compound & symmetry & case & method & computed energy band gap [eV] & experimental value \\
\hline
YZnAsO (11$\bar{2}$0) surface & R$\bar{3}$m, #166 & 7.8 Å thick film & HISS & 2.10 & bulk YZnAsO (P4/nmm): band gap 1.9 eV (optical) \\
zinc tantalum nitride (Zn$_2$TaN$_3$) & Cmc2$_1$, #36 & - & HISS & 4.15 & Zn2TaN3 (alloy, P63mc): band gap 2.4 eV (film, UV-Vis absorption) \\
K2Au4AsPSe8 & P222 & - & TASK & 1.28 & - \\
rubidium lithium iridium hydride (Rb$_2$LiIrH$_6$) & P$\bar{3}$m1, #164 & - & TASK & 4.90 & - \\
rubidium calcium trichloride (100) surface & P4/mbm, #127 & 7.4 Å thick film & HSE12 & 6.66 & - \\
intermetallic MgLaYAl (110) surface & F$\bar{4}$3m, #216 & 7.9 Å thick film & r2SCAN & 0.00 & - \\
intermetallic Ca$_2$Ag (100) surface & I4/mmm, #139 & 9.2 Å thick film & HSE06 & 0.00 & - \\
lutetium scandium zinc silicide (Lu$_2$Sc$_4$Zn$_5$Si) & C2/m, #12 & - & r2SCAN & 0.00 & - \\